{"formula": "orthorhombic Al7NiTi4", "sg": "Immm", "xc": "MACE-MPA-0 (machine-learned potential)", "volume [Å^3/atom]": 15.3}
{"formula": "tetragonal CdLiCsSe2", "sg": "I-4m2", "xc": "r2SCAN", "volume [Å^3/atom]": 28.8}
{"formula": "MgCdZn2Te4", "sg": "P3m1", "xc": "HSE06", "volume [Å^3/atom]": 31.7}
{"formula": "orthorhombic LuYCaO4", "sg": "Cmc21", "xc": "MACE-MPA-0 (machine-learned potential)", "volume [Å^3/atom]": 13.9}
{"formula": "monoclinic VTa2O6", "sg": "C2/m", "xc": "SevenNet-l3i5 (machine-learned potential)", "volume [Å^3/atom]": 13.0, "measured": "VTa2O6 (P42/mnm): volume 11.05 Å³/atom (diffraction)"}
{"formula": "rhombohedral La2CSe", "sg": "R-3m", "xc": "r2SCAN", "volume [Å^3/atom]": 24.9}
{"formula": "trigonal Te", "sg": "P3121", "xc": "SevenNet-l3i5 (machine-learned potential)", "volume [Å^3/atom]": 35.4, "measured": "volume 33.77 Å³/atom (diffraction)"}
{"formula": "rhombohedral GeTiSe3", "sg": "R-3", "xc": "rVV10", "volume [Å^3/atom]": 23.6}